Compound, Space group, System, Theory, Remark, Average volume per atom [A^3/atom], experimental value
AgLaNCl, #160, -, DFT-PBEsol, -, 19.8, -
InLiO, P4/mmm, -, DFT-r2SCAN, -, 13.3, -
Si3CGe2, Cm, -, PET-MAD-S 1.6 (machine-learned potential), -, 17.1, -
LaLuTa2S8, Cm, -, PET-OMat-S (machine-learned potential), -, 23.9, -
K2ZrWO6, #123, -2.4% isotropic strain within the (100) plane, PET-MAD-S 1.6 (machine-learned potential), -, 12.8, -
B2 ScAl, #221, -0.5% isotropic strain within the (001) plane, DFT-PBEsol, -, 18.7, -
ScCoO3, #194, pressure: 3 GPa, DFT-PBEsol, -, 10.3, -
ruthenium, -, -2.4% isotropic strain within the (10-10) plane, EAM (force field), -, 13.3, unstrained Ru (P63/mmc): volume 13.57 Å³/atom (diffraction)
6R-lead iodide, -, -, DFT (LDA), -, 39.4, volume 41.84 Å³/atom (diffraction)
ZnO, F-43m, -, DFT-PBE, doubtful, 12.4, "ZnO (P63mc): volume 11.90 Å³/atom (298 K, diffraction)"
ordered Mg0.25Zn0.75O, #25, pressure: 10 GPa, DFT-PBE, -, 11.6, -
rhombohedral boron nitride, -, -, GFN1-xTB (tight binding), -, 9.2, BN (F-43m): volume 5.91 Å³/atom (diffraction)
Pb2Ga2Te5, P-3m1, -, DFT (LDA), -, 28.6, -
Mn2FeCo3Ni6, Pmm2, +0.8% biaxial strain in the (001) plane, DFT-PBE, -, 11.3, -
HfZr2GeO8, #115, pressure: 12 GPa, PET-OMAD-S+D3(BJ) (machine-learned potential), -, 10.0, -
ZrSeTe, #186, -, rev-vdW-DF2, -, 28.6, -
ordered Ge0.75Si0.25, #115, -3% isotropic strain within the (100) plane, rVV10, -, 22.2, -
α-titanium, #194, -, DFT-r2SCAN, -, 17.3, volume 17.64 Å³/atom (diffraction)
WRe, Pm-3m, -, DFT-PBE, -, 15.7, -
Ru2NbVN4, Cm, +2.4% biaxial strain in the (001) plane, PET-OMAD-S (machine-learned potential), -, 9.9, -
beta-TaNO, P21/c, -, DFT-PBEsol, -, 10.6, volume 10.76 Å³/atom (diffraction)
ordered Si0.5Ge0.125Sn0.375, #3, -, GFN1-xTB (tight binding), -, 24.8, -
LaIn6, #125, -1.5% uniaxial strain parallel to [100], DFT-PBEsol, -, 26.2, -
Ti5MoC6, #12, -, PET-OMat-S (machine-learned potential), -, 10.2, -
gallium-II, #220, -, DFT (LDA), -, 17.3, "Ga (Cmcm): volume 18.68 Å³/atom (257 K, diffraction)"
epsilon-bismuth oxide, #56, +1% isotropic strain within the (100) plane, DFT-r2SCAN, -, 18.1, "unstrained Bi2O3 (Pccn): volume 17.62 Å³/atom (293 K, diffraction)"
Fe7Ni, C2/m, -1% biaxial strain in the (001) plane, PET-OMat-S (machine-learned potential), -, 11.3, -
hexagonal GST-147, #164, +2.4% isotropic strain within the (0001) plane, rVV10, -, 33.8, -
orthorhombic ZnSiN2, Pna21, at 10 GPa, DFT-r2SCAN, -, 9.9, -
BaCaNb2O6, P4/mmm, +0.75% biaxial strain in the (110) plane, DFT-PBEsol, -, 13.2, -
Hg4PbSiP4, #38, -, DFT-PBEsol, -, 23.2, -
CoAl2, #164, -, SevenNet-0 (machine-learned potential), -, 13.7, -